BEEF-vdW run on RbNa₂TaSe₄(100) (space group I-42m), 15.1 Å thin film finished: IP = 6.0 eV
PBEsol run on chalcopyrite cadmium silicon arsenide, point defect Cl_As, substitution level 1/16 finished: calculated largest eigenvalue gap in the neighborhood of the Fermi level = 0.467 eV, calculated energy of the lowest unoccupied state relative to the highest occupied state = 0.467 eV [observed: undoped CdSiAs2 (I-42d): band gap 1.55 eV]
HSEsol run on BaCaNi4Ge2 (space group P-6m2), Pt substituting for Ni (6-fold site), 1 in 16 finished: density of states within about 0.4 eV of the Fermi energy = 0.428 states/eV per atom
PBE0 run on BiAsSe₃ (space group R3m), point defect Si_As, substitution level 1/7 (remark: doubtful: the cells may differ in a second way, such as a distortion that only some of them made, so their differences needn't come from the stated change) finished: calculated largest eigenvalue gap in the neighborhood of the Fermi level = 1.304 eV, calculated energy of the lowest unoccupied state relative to the highest occupied state = 1.304 eV
r2SCAN+D3(BJ) run on Rb4SSe (space group P4/mmm), (101) surface, 4.5 Å film finished: calculated direct band gap = 2.130 eV
HSE06 run on Au₃SnBiSb (space group Cmcm) finished: ΔHf = 0.0 eV/atom
rev-vdW-DF2 run on HfTa2Nb2, (0001) film, about 10 Å thick (on the ordered crystal's own axes), with V for the outermost Ta finished: net magnetic moment μ = 0.3 μB/atom
LDA run on Y₂Pt₄InGa(10-10) (space group P-3m1), 3.8 Å thin film (remark: doubtful: it includes the strain energy of another functional's geometry) finished: E_surf = 2.0 J/m²
r2SCAN run on CaHf4S8 (space group R-3m), neutral S vacancy (3-fold site), 26-atom cell finished: density of states within about 0.4 eV of the Fermi energy = 0.409 states/eV per atom
PET-OMat-S (machine-learned potential) run on W7Mo (space group R-3m), neutral N interstitial, 32-atom cell, W-rich finished: defect formation enthalpy ΔHf = 1.1 eV
LDA run on Sc2ZrGa9 (space group P4/mmm), neutral C interstitial, 48-atom cell finished: density of states within about 0.4 eV of the Fermi energy = 0.356 states/eV per atom
PBEsol run on Ni2Si (space group P-62m), (10-10) surface, 5.5 Å film finished: electron work function = 5.0 eV [observed: Ni2Si (Pnma): work function 4.79 eV (polycrystal)]
optB88-vdW run on AuAgSb(110) (space group F-43m), 4.5 Å thin film finished: calculated band gap Eg = 0.0 eV
HSE06 run on BaSr₄Zn (space group P4/mmm), point defect In_Zn, substitution level 1/4 finished: density of states within about 0.4 eV of the Fermi energy = 1.005 states/eV per atom
HSE06 run on WAlO4 (space group C2/m), (110) surface, 9.7 Å film finished: E_surf = 1.5 J/m²
TASK run on 1T-titanium(IV) sulfide (space group P-3m1) finished: calculated largest eigenvalue gap in the neighborhood of the Fermi level = 0.450 eV, calculated energy of the lowest unoccupied state relative to the highest occupied state = 0.450 eV [observed: band gap 0.3 eV (CdI2 type, single crystal)]
HSE06 run on tantalum mononitride (space group P-62m), point defect Li_Ta (6-fold site), substitution level 1/18 finished: density of states within about 0.4 eV of the Fermi energy = 0.135 states/eV per atom
PBEsol run on AuAg₅(110) (space group P4/mmm), 4.1 Å thin film finished: density of states within about 0.2 eV of the Fermi energy = 0.276 states/eV per atom
BEEF-vdW run on ReOCl₄ (space group I4), neutral point defect V_Cl, 30-atom supercell finished: total magnetization of the cell = 6 μB, highest spin moment of any atom = 1.218 μB
rev-vdW-DF2 run on Mo₂STe₃ (space group Pmn2₁) finished: volume per atom = 24 A^3/atom
LDA run on MgFe₄Rh₅(110) (space group P4/mmm), 8.4 Å thin film finished: density of states within about 0.2 eV of the Fermi energy = 0.886 states/eV per atom, spin polarization ratio near the Fermi energy = -18.82 %, highest spin moment of any atom = 3.149 μB
PBEsol run on ScPdZn4 (space group F-43m), neutral Pd-on-Sc antisite, 24-atom cell (remark: doubtful) finished: density of states within about 0.4 eV of the Fermi energy = 0.436 states/eV per atom
optB88-vdW run on Mg₄PtPdGe₂(11-20) (space group P-6m2), 4.4 Å thin film (remark: doubtful: it includes the strain energy of another functional's geometry) finished: E_surf = 0.9 J/m²
GAM run on Rh4PtGa5 (space group P4/mmm), (110) surface, 4.1 Å film (remark: doubtful: it includes the strain energy of another functional's geometry) finished: E_surf = 1.5 J/m²
HSE06 run on TaIr2Ga (space group P4/mmm), neutral Ta vacancy, 32-atom cell finished: density of states within about 0.4 eV of the Fermi energy = 0.319 states/eV per atom
r2SCAN run on tungsten diarsenide (space group C2/m), point defect Cr_W, substitution level 1/12 finished: density of states within about 0.4 eV of the Fermi energy = 0.367 states/eV per atom, spin polarization ratio near the Fermi energy = -1.74 %, total magnetization of the cell = 2.516 μB, highest spin moment of any atom = 2.677 μB
LDA run on phosphorus pentabromide (space group Pbcm), neutral point defect V_P, 48-atom supercell finished: total magnetization of the cell = 1 μB, highest spin moment of any atom = 0.239 μB
HSE06 run on Cs₂SnZn₂Te₄(010) (space group C2/m), 6.7 Å thin film finished: calculated direct band gap = 1.803 eV
PET-OMat-S (machine-learned potential) run on calcium silicon nitride(110) (space group I-42d), 9.2 Å thin film finished: E_surf = 1.4 J/m²
r2SCAN+D3(BJ)-ATM run on CaCuPtGe₂ (space group I-4m2), point defect Hf_Ca, substitution level 1/5 finished: ΔE_sub = 1.3 eV
PBEsol run on BaCaCdAs₂ (space group Cmc2₁) finished: mh* (harmonic average over directions) = 0.209 m_0, Voigt–Reuss–Hill shear modulus = 29.05 GPa, aggregate Young's modulus Y (VRH) = 71.90 GPa, Poisson's ratio νH in the Hill approximation = 0.238, polycrystalline longitudinal elastic wave velocity vl = 3.979 km s⁻¹
r2SCAN+D3(BJ) run on Ti5In (space group Amm2), (010) surface, 8.8 Å film finished: density of states within about 0.2 eV of the Fermi energy = 1.304 states/eV per atom